DFT results

At the MS2 level, TaSbO₅ (#107) shows a calculated minimum direct energy gap of 2.293 eV.

At the LDA level, rock-salt SnSe (Fm-3m) (remark: doubtful: the gap is so narrow that the bands may be crossed or inverted) shows a calculated minimum direct energy gap of 0.057 eV. In experiments on SnSe (orthorhombic layered Pmcn, Pnma), the smallest direct gap is 1.05 eV (300 K, polarised white-light reflection/transmission).

At the GW (G0W0 from PBE) level, β-SiC (at 5 GPa) shows a calculated minimum direct energy gap of 5.634 eV. As measured, SiC (3C, F-43m) at ambient pressure has a smallest direct gap of 6.0 eV (298 K).

At the GW (G0W0 from PBE) level, Sb₂SSeTe (#160) shows a calculated minimum direct energy gap of 0.633 eV.